{"compound": "AlSb", "space_group": "F-43m", "method": "DFT-LDA", "cell volume per atom [Å³ per atom]": 28, "lab value": "volume 28.86 Å³/atom (diffraction)"}
{"compound": "GaGdO3", "space_group": "#161", "method": "DFT-LDA", "magnetization M [μ_B/atom]": 1.4}
{"compound": "Cd3BeZnSeTe4", "space_group": "C222", "method": "DFT (PBE)", "formation enthalpy [eV/atom]": -0.4}
{"compound": "ordered Cd0.75Zn0.25S", "space_group": "#215", "system": "(001) in-plane biaxial strain of -1%", "method": "DFT (PBEsol)", "cell volume per atom [Å³ per atom]": 23}
{"compound": "PtLi2O2", "space_group": "#71", "system": "using the Li2NiO2 cell parameters", "method": "MACE-MPA-0 (machine-learned potential)", "remark": "doubtful: it relaxed to a cell whose proportions differ from the given one's by over 8%", "bulk modulus B [GPa]": 126}
{"compound": "Ni3Pt3Fe2", "space_group": "#65", "system": "under uniaxial strain of -1.5% in the [010] direction", "method": "MACE-MPA-0 (machine-learned potential)", "E_strain [meV atom⁻¹]": 1.810, "uniaxial stress (tension positive) [GPa]": -2.847}
{"compound": "PdTe2", "system": "sheet, -2% biaxial strain in its plane", "method": "DFT (PBEsol)", "EA [eV]": 3.8}
{"compound": "rock-salt TaC", "space_group": "Fm-3m", "method": "revPBE", "cell volume per atom [Å³ per atom]": 11, "lab value": "volume 11.04 Å³/atom (diffraction)"}
{"compound": "Pd2KAs2", "space_group": "#123", "method": "DFT (PBE)", "bulk modulus B [GPa]": 41}
{"compound": "beta-Li2SO4", "system": "under uniaxial strain of -2.25% in the [010] direction", "method": "HSE03", "calculated direct band gap [eV]": 7.948}
{"compound": "NbO2", "space_group": "#225", "method": "DFT-LDA", "density [g cm⁻³]": 7.095, "mean distance to the closest neighbouring atom [Å]": 2.117, "cell parameter a [Å]": 4.890, "minimum Nb–neighbor distance d_min [Å]": 2.117, "lab value": "NbO2 (I41/a): density 5.9 g/cm³ (X-ray)"}
{"compound": "Ni6FeMn", "space_group": "#123", "system": "(110) in-plane biaxial strain of +3.6%", "method": "MACE-MPA-0 (machine-learned potential)", "E_strain [meV atom⁻¹]": 32.78, "⟨σ∥⟩ (tension positive) [GPa]": 12.30}
{"compound": "pyrophanite (TiMnO3)", "method": "AM05", "magnetization M [μ_B/atom]": 0.0}
{"compound": "ZrSc5N6", "space_group": "C2/m", "method": "DFT (PBEsol)", "remark": "doubtful: it includes the strain energy of another functional's geometry", "formation enthalpy [eV/atom]": -2.1}
{"compound": "Fe2CoPt2", "space_group": "I4mm", "method": "PET-OMat-S (machine-learned potential)", "remark": "without LO-TO splitting", "highest phonon wavenumber at q = 0 (without LO–TO splitting) [cm-1]": 263}
{"compound": "VZnBaO4", "space_group": "#107", "method": "CHGNet 0.3.0 (machine-learned potential)", "cell volume per atom [Å³ per atom]": 15}
{"compound": "In4P2AsN", "space_group": "#160", "method": "SevenNet-l3i5 (machine-learned potential)", "softest optical mode frequency at q = 0 (negative if unstable) [cm-1]": 43.10}
{"compound": "Ta2AlLaO8", "space_group": "#3", "method": "DFT (PBEsol)", "remark": "doubtful", "direction-averaged hole mass mh (harmonic mean) [m0]": 2.235}
{"compound": "ordered Ta0.5Nb0.5VO5", "space_group": "#6", "method": "DFT (PBE)", "formation enthalpy [eV/atom]": -2.5}
{"compound": "ordered Hf0.5Zr0.5MoN2", "space_group": "#25", "system": "(001) in-plane biaxial strain of -2%", "method": "r2SCAN meta-GGA", "D(E) averaged from about 0.2 eV below to about 0.2 eV above EF [states/eV per atom]": 0.237, "E_strain [meV atom⁻¹]": 18.57, "⟨σ∥⟩ (tension positive) [GPa]": -13.91}
{"compound": "BiIn", "space_group": "#71", "system": "under uniaxial strain of +1% in the [100] direction", "method": "DFT (PBEsol)", "cell volume per atom [Å³ per atom]": 29, "lab value": "unstrained BiIn (P4/nmm): volume 29.88 Å³/atom (diffraction)"}
{"compound": "B4N3P", "space_group": "#8", "method": "r2SCAN meta-GGA", "cell parameter a [Å]": 10.23, "b-axis lattice constant [Å]": 2.714, "c-axis lattice parameter [Å]": 4.762, "density [g cm⁻³]": 3.290, "mean distance to the closest neighbouring atom [Å]": 1.630, "conventional-cell β [°]": 117.5}
{"compound": "ZnCu7", "space_group": "#10", "system": "(001) in-plane biaxial strain of +0.8%", "method": "PW91", "remark": "doubtful: it includes the strain energy of another functional's geometry", "E_strain [meV atom⁻¹]": 1.724}
{"compound": "PtGeSeTe", "space_group": "#123", "method": "r²SCAN+SOC", "calculated energy band gap [eV]": 0.0}
{"compound": "ZnSnPBi", "space_group": "I212121", "method": "MACE-MPA-0+D3(BJ) (machine-learned potential)", "remark": "doubtful: it relaxed to a cell whose proportions differ from the given one's by over 8%", "G_Hill [GPa]": 10.51, "E_Hill [GPa]": 29.71, "Poisson's ratio νH in the Hill approximation": 0.413, "polycrystalline longitudinal elastic wave velocity vl [km/s]": 3.332, "vt (polycrystal) [km/s]": 1.281, "elastic-constant Debye temperature TD [K]": 143.3}
{"compound": "WMoO6", "space_group": "P21", "method": "DFT (PBE)", "formation enthalpy [eV/atom]": -2.1}
{"compound": "CoNiZnSn", "space_group": "P4mm", "method": "DFT (PBEsol)", "D(E) averaged from about 0.2 eV below to about 0.2 eV above EF [states/eV per atom]": 0.558, "spin polarization near the Fermi level [%]": 5.06, "largest on-site spin moment [μB]": 0.682}
{"compound": "AlMn2Y2B2", "space_group": "#15", "method": "DFT (PBE)", "largest on-site spin moment [μB]": 0.000}
{"compound": "WSe3", "space_group": "P4/mbm", "system": "+0.75% biaxial strain in the (001) plane", "method": "HSE06@PBE", "calculated direct band gap [eV]": 1.213}
{"compound": "NiCoFe", "space_group": "#156", "method": "DFT (PBEsol)", "cell volume per atom [Å³ per atom]": 11}
{"compound": "post-perovskite PtCaO3", "method": "HSE03", "calculated direct band gap [eV]": 2.946}
{"compound": "WO2Cl2", "space_group": "#26", "system": "under uniaxial strain of -3% in the [100] direction", "method": "rev-vdW-DF2", "calculated energy band gap [eV]": 1.9, "lab value": "unstrained WO2Cl2 (Cc): band gap 2.8 eV (UV-vis diffuse reflectance)"}